Within DFT-HSE06, C2CoLiO6 (R-3, no. 148) is found to have a B0 of 90 GPa.
Be2Hg3Se4Te (Imm2, no. 44) was studied in PET-OMAD-S (machine-learned potential), where its B0 equals 50 GPa.
CaCoCu4O6 (Pmm2, no. 25) was studied in PET-OMat-S (machine-learned potential), where its B0 equals 84 GPa.
Within DFT (LDA), B1 zinc polonide is found to have a B0 of 62 GPa.
Within Stillinger-Weber (force field), CdZn3S2Se2 (Pmm2) is found to have a B0 of 70 GPa.
Within DFT-PBEsol, O5Sc2Sr2 (P4/mmm, no. 123) is found to have a B0 of 122 GPa.
Rb5CuO2Te (P4/mmm) was studied in SevenNet-0 (machine-learned potential), where its B0 equals 21 GPa.
Within MACE-MPA-0 (machine-learned potential), CrNi2Te4 (C2/m, no. 12) is found to have a B0 of 57 GPa.
Na2SnMoN4 (I-4) was studied in DFT-PBEsol, where its B0 equals 70 GPa.
TiNb4Mo (F-43m) (on the lattice of TiV4Mo) was studied in DFT-PBEsol, where its B0 equals 391 GPa.
ordered Ta0.5Nb0.5W (Fm-3m, no. 225) was studied in vdW-DF2, where its B0 equals 215 GPa.
Within MACE-MPA-0 (machine-learned potential), CsTlZn2Sb2 (P-3m1) is found to have a B0 of 26 GPa.
In the lab, ZrS2 (P-3m1) shows a bulk modulus of 32.7 GPa (powder, synchrotron XRD without pressure medium). ZrS2 (P63mc) was studied in r2SCAN+D3(BJ), where its B0 equals 37 GPa.
Au3V (Pm-3m, no. 221) was studied in DFT (LDA), where its B0 equals 179 GPa.
LaLuAl2O6 (P4/mmm) was studied in SevenNet-0 (machine-learned potential), where its B0 equals 198 GPa.
Hg6S5Te (R3) was studied in PET-OMat-S (machine-learned potential), where its B0 equals 44 GPa.